AsO10SbTa2 (space group #6), at 10 GPa by DFT (PBEsol) -> density of states within about 0.4 eV of the Fermi level 0.057 states/eV per atom
H2Na2OTe (space group #6), -2% uniaxial strain along [010] by DFT (PBEsol) -> energy relative to the unstrained cell 0.956 meV/atom, uniaxial stress, positive in tension -0.777 GPa
L12-ordered Fe3Pt, -2% uniaxial strain along [001] by PET-OMat-S (machine-learned potential) -> volume 13 Å³/atom; vs experimental value: unstrained Fe3Pt (Pm-3m): volume 12.97 Å³/atom (diffraction)
ZrGe2SiO8 (space group Cmmm) by DFT-LDA -> calculated band gap 2.3 eV
As3Cd2I3Si2 (space group #8) by revPBE (remark: doubtful) -> density of states within about 0.2 eV of the Fermi level 0.193 states/eV per atom
GeNa2O2 (space group #19) by DFT (PBEsol) -> lowest optical phonon at the zone centre (negative if imaginary) 65.45 cm⁻¹
ordered Ga0.5In0.5P (space group #12) by DFT (PBE) -> volume 19 Å³/atom
Cl2KTl (space group #164), on the lattice of KTlBr2 by DFT (PBEsol) -> calculated band gap 3.6 eV